Simulation summary

Mo2Nb2SSe5 (Pm, #6), +1.6% biaxial strain in the (001) plane; PET-OMAD-S (machine-learned potential); volume: 18.8 Å³/atom
hafnium nitride (P63/mmc, #194), +1.2% uniaxial strain along [0001]; DFT-PBE; volume: 11.7 Å³/atom [expt.: unstrained HfN (Fm-3m): volume = 11.53 Å³/atom (diffraction)]